Computed values

delafossite CuInO2 / r²SCAN+U+rVV10 / phonon frequency with the largest IR intensity: 383 cm⁻¹ / integrated intensity of the strongest infrared band: 1086 km/mol per formula unit / total IR intensity per unit volume: 32.32 km/mol per Å³ / strongest IR peak intensity normalized to the sum of all IR intensities: 62 % / highest Γ-point phonon frequency without LO–TO splitting: 673 cm⁻¹ [experimental value: highest zone-centre phonon = 678 cm⁻¹ (3-layer polytype, powder, Raman)]